DFT results

| compound | symmetry | theory | average volume per atom [Å^3/atom] | experimental value |
|---|---|---|---|---|
| Ag₂GeS₃ | Cmc2₁ | r²SCAN | 22.4 | volume 22.06 Å³/atom (diffraction) |
| magnesium mercury telluride (MgHg₂Te₃) | Cc | HSE06+D3 | 32.9 | - |
| ErFe₅Al₇ intermetallic | Imm2 | r²SCAN | 14.4 | - |
| orthorhombic SrMoO₃ | - | r²SCAN | 12.6 | - |
| Y2AsS | Pnma | r²SCAN | 23.7 | - |
| Cu2Ga2Se3S | C2 | r²SCAN | 21.0 | - |
| lead lanthanum sulfide (PbLa₂S₄) | I-42d | r2SCAN+rVV10 | 24.1 | - |
| manganese gallium silicide (Mn₃Ga₉Si) | P6₃/mmc | r²SCAN | 15.1 | - |
| Sr₂MnGe₂OS₆ | P-42₁m | r²SCAN | 23.6 | volume 23.42 Å³/atom (293 K, diffraction) |
| Ga32Al15AsO72 | P3 | r²SCAN | 9.3 | - |
| potassium manganese fluoride (K₃Mn₂F₇) | I4/mmm | r2SCAN+U+rVV10 | 15.5 | - |
| calcium platinum vanadium fluoride (Ca₈Pt₇VF₄₈) | R-3 | r2SCAN0 | 14.9 | - |